Calculated properties

We ran r2SCAN meta-GGA on Cr2MnCo5 in I4/mmm and found that its V/N is 11.8 A^3/atom.
When C6O10N10F2 in P2_1/c is calculated with r2SCAN+rVV10, the V/N is 12.1 A^3/atom. As measured, it has a volume of 12.67 Å³/atom (150 K, diffraction).
When MgHfIn2 in P4/mmm is calculated with r2SCAN meta-GGA, the V/N is 21.1 A^3/atom.
When Ir2S3 in R-3c is calculated with r2SCAN meta-GGA, the V/N is 16.4 A^3/atom.
We ran r2SCAN meta-GGA on half-Heusler VCoSn and found that its V/N is 15.9 A^3/atom.
We ran r2SCAN meta-GGA on RuIr3 in I4/mmm and found that its V/N is 14.0 A^3/atom.
When KYTi2O6 in C2/c is calculated with r2SCAN meta-GGA, the V/N is 15.2 A^3/atom.
We ran r2SCAN meta-GGA on Pd5ZnAl2 in Pbam and found that its V/N is 14.2 A^3/atom.
We ran r2SCAN meta-GGA on YPd5As2 in Immm and found that its V/N is 17.3 A^3/atom.
When KTlCdBr4 in P2_1/m is calculated with r2SCAN+rVV10, the V/N is 33.9 A^3/atom.
We ran r2SCAN meta-GGA on Cs3Sr(BO3)2 in P-3m1 and found that its V/N is 19.4 A^3/atom.
When Sr6Ag2S in P2_1/c is calculated with r2SCAN meta-GGA, the V/N is 39.0 A^3/atom.
We ran r2SCAN meta-GGA on MnPdAuZn in I-4m2 and found that its V/N is 15.2 A^3/atom.
When Sr2MnSbO6 in I4/m is calculated with r2SCAN+U, the V/N is 12.5 A^3/atom.
When YGa2BO6 in C2/c is calculated with r2SCAN meta-GGA, the V/N is 11.4 A^3/atom.
We ran r2SCAN meta-GGA on Sr2PdAg2 in C2/m and found that its V/N is 26.9 A^3/atom.
When TlUTe2Cl in P2_1/m is calculated with r2SCAN+rVV10, the V/N is 35.8 A^3/atom.
We ran r2SCAN meta-GGA on ZrNi2Si3 in I4/mmm and found that its V/N is 13.9 A^3/atom.
When Lu(HSeO3)(SeO3)·2H2O in P2_12_12_1 is calculated with r2SCAN+rVV10, the V/N is 10.9 A^3/atom. In experiments on it, the volume is 11.24 Å³/atom (293 K, diffraction).
When Fe4Ni5 in Immm is calculated with r2SCAN meta-GGA, the V/N is 11.2 A^3/atom.
We ran r2SCAN meta-GGA on Y2W2O7(TeO3)2 in P-1 and found that its V/N is 13.3 A^3/atom.
When PtGe13Si17P in P1 is calculated with r2SCAN meta-GGA, the V/N is 21.0 A^3/atom.
We ran r2SCAN meta-GGA on Sm3Re2O9 in P-1 and found that its V/N is 12.9 A^3/atom. Experiment gives Sm3Re2O9 (P-1) a volume of 12.95 Å³/atom (diffraction).
When Sr4InBi in Pmmn is calculated with r2SCAN meta-GGA, the V/N is 37.6 A^3/atom.